Mg(IO3)2 (P21): calculated and measured properties

Bulk modulus. Calculations give 34 GPa with r²SCAN+U and 33.9 GPa with r2SCAN. In the lab it is 22.2 GPa (powder, high-pressure XRD).